- Y2MgGeO6 (space group Pmc21, No. 26): DFT-r2SCAN atomic volume 12.5 A^3/atom
- MgSc8SiS10 (space group P-1): DFT (LDA) atomic volume 18.5 A^3/atom
- Ir4Zn (space group I4/m, No. 87): DFT-r2SCAN calculated E_g 0.00 eV
- LiTa(BO3)2 (space group R-3, No. 148): r2SCAN+U compression modulus 70 GPa
- Mg2Ni3Pt(11-23) (space group R-3m, No. 166): DFT-r2SCAN E_surf 1.73 J/m^2
- NaNbF6 (space group R-3, No. 148): DFT-r2SCAN D_calc 2.88 g/cm^3, energy relative to competing phases -48 meV atom⁻¹, cohesive energy E_c 4.96 eV atom⁻¹
- Gd2IrO6 (space group P212121, No. 19): DFT-r2SCAN maximum on-site magnetic moment 6.86 Bohr magnetons, saturation magnetic polarisation J_s 0.00 T, energy change from FM to the most stable non-FM ordering -17 meV per magnetic atom
- SrCaBi6 (space group Fm-3m, No. 225): r2SCAN+rVV10 modulus of elasticity in shear 13 GPa, modulus of elasticity in tension 36 GPa
- Sc2WO6 (space group P42/mnm, No. 136): DFT-r2SCAN calculated E_g 2.91 eV
- Ba2SiS4 (space group P21/m, No. 11): r2SCAN+rVV10 D_calc 3.84 g/cm^3, energy relative to competing phases -39 meV atom⁻¹, cohesive energy E_c 5.00 eV atom⁻¹; vs measured: Ba2SiS4 (orthorhombic, Pnma): density = 3.93 g/cm³ (X-ray density)
- ScHfTi2N4 (space group R-3m, No. 166): DFT-r2SCAN atomic volume 10.5 A^3/atom
- cubic CuTi2S4: DFT-r2SCAN calculated E_g 0.00 eV; vs measured: band gap = 0 eV (spinel, metallic, no gap)
- NaPd2 (space group P63/mmc): DFT-r2SCAN atomic volume 17.8 A^3/atom
- CaCuSb (space group P63/mmc, No. 194): DFT-r2SCAN atomic volume 23.4 A^3/atom; vs measured: volume = 23.29 Å³/atom (diffraction)
- V2O5 (space group P21/m, No. 11): r2SCAN+D4 formation energy from the elements -2.46 eV atom⁻¹; vs measured: V2O5 (Pmmn): formation enthalpy = -373 kcal/mol, or -2.31 eV/atom (298 K)
- BaZr4N6 (space group P2/c, No. 13): revTPSS formation energy from the elements -1.57 eV atom⁻¹
- Y12AgNb3O28 (space group P2): DFT-HSE06 formation energy from the elements -3.19 eV atom⁻¹
- Ca2OsO6 (space group P42/mnm, No. 136): DFT-r2SCAN modulus of elasticity in shear 37 GPa, modulus of elasticity in tension 99 GPa
- WOs2C2 (space group P63/mmc, No. 194): DFT-r2SCAN formation energy from the elements 0.27 eV atom⁻¹
- CsSi3BP4 (space group C2/m), (001) surface: band alignment in G0W0 (on r2SCAN's bands) G0W0 ionization potential 2.33 eV, EA (G0W0, most stable surface) -0.04 eV
- Nb2O3 (space group R-3): DFT-r2SCAN formation energy from the elements -2.59 eV atom⁻¹
- Sn2SeS (space group P21/m, No. 11): r2SCAN+rVV10 D_calc 5.59 g/cm^3, energy relative to competing phases 4 meV atom⁻¹, cohesive energy E_c 3.67 eV atom⁻¹
- La5Bi3 (space group P63/mcm), (0001) surface: r2SCAN+rVV10 work function φ 2.50 eV
- chalcopyrite CdSiAs2: an optimally tuned hybrid (PBE-based) short-range HFX fraction α_SR (tuned) 25.2 %, WF spread Ω for the orbital used to tune the hybrid 3.47 Å²